{"compound": "Ba₂ZrSnO₆", "space_group": "P4/mmm, #123", "system": "+2.4% biaxial strain in the (001) plane, other dimensions held", "method": "HSE06@PBE", "calculated band gap Eg [eV]": 3.59, "experiment": "unstrained BaZr0.5Sn0.5O3 (alloy, Pm-3m): band gap 4.2 eV (UV-vis diffuse reflectance at room temperature)"}
{"compound": "Cs4SnPb3Br12", "space_group": "Im-3m", "method": "MACE-MPA-0 (machine-learned potential)", "polycrystalline longitudinal elastic wave velocity vl [km/s]": 2.697, "polycrystalline transverse sound velocity [km/s]": 1.377, "elastic-constant Debye temperature TD [K]": 131.1}
{"compound": "Zn₂InAlO₅", "space_group": "P6₃/mmc, #194", "method": "GGA-PBEsol", "hole effective mass (harmonic mean over directions) [m_0]": 1.253, "Voigt–Reuss–Hill shear modulus [GPa]": 55.72, "Hill-averaged Young's modulus [GPa]": 150.6, "elastic tensor component C11 [GPa]": 242.8, "elastic tensor component C12 [GPa]": 134.6}
{"compound": "HfSnS₄", "space_group": "Cmmm, #65", "system": "-2.4% biaxial strain in the (001) plane, other dimensions held", "method": "GGA-PBE", "electronic DOS in a window of about ±0.2 eV centered on the Fermi energy [states/eV per atom]": 0.104, "E_strained − E_unstrained [meV atom⁻¹]": 13.80, "average in-plane stress (tensile positive) [GPa]": -4.220}
{"compound": "ZrBeSi", "space_group": "P6₃/mmc, #194", "method": "DFT-LDA", "remark": "without LO-TO splitting", "highest Γ-point phonon frequency [cm^-1]": 684}
{"compound": "Ta₂MoVC₄", "space_group": "C2/m, #12", "method": "PW91", "electronic DOS in a window of about ±0.2 eV centered on the Fermi energy [states/eV per atom]": 0.386}
{"compound": "Al", "space_group": "Im-3m", "method": "SCAN", "total DOS at the Fermi energy [states/eV per atom]": 0.409, "average Fermi velocity [10⁵ m/s]": 16.70, "E − E_fcc [meV atom⁻¹]": 78.53}
{"compound": "Cu₄SiCO₆", "space_group": "C2, #5", "method": "MACE-MPA-0 (machine-learned potential)", "heat of formation [eV atom⁻¹]": -1.16}
{"compound": "trigonal elemental selenium", "space_group": "P3₂21, #154", "system": "at 6 GPa", "method": "PBE+D3", "remark": "without LO-TO splitting", "highest Γ-point phonon frequency [cm^-1]": 204, "experiment": "Se (trigonal, P3121) at ambient pressure: highest zone-centre phonon 233 cm⁻¹ (vibrational spectroscopy)"}
{"compound": "YScAuGa", "space_group": "P-43m, #215", "system": "+1.6% biaxial strain in the (001) plane", "method": "PET-OMAD-S (machine-learned potential)", "cell volume per atom [Å³ per atom]": 20.6}
{"compound": "Pd₃Ni₃GeSi₂", "space_group": "Pm, #6", "system": "+3% uniaxial strain along [100]", "method": "GGA-PBEsol", "maximum distance from Ni to its first-shell neighbors [angstrom]": 2.883, "mean transverse strain ε_trans [%]": -1.244}
{"compound": "cubic tantalum(III) nitride", "method": "LAK", "electronic DOS in a window of about ±0.2 eV centered on the Fermi energy [states/eV per atom]": 0.410, "Voigt–Reuss–Hill shear modulus [GPa]": 104.8, "Hill-averaged Young's modulus [GPa]": 284.5, "elastic tensor component C11 [GPa]": 708.5, "elastic tensor component C12 [GPa]": 144.3, "elastic tensor component C44 [GPa]": 46.00, "experiment": "TaN (ε, P-62m): Young's modulus 575.65 GPa (293 K)"}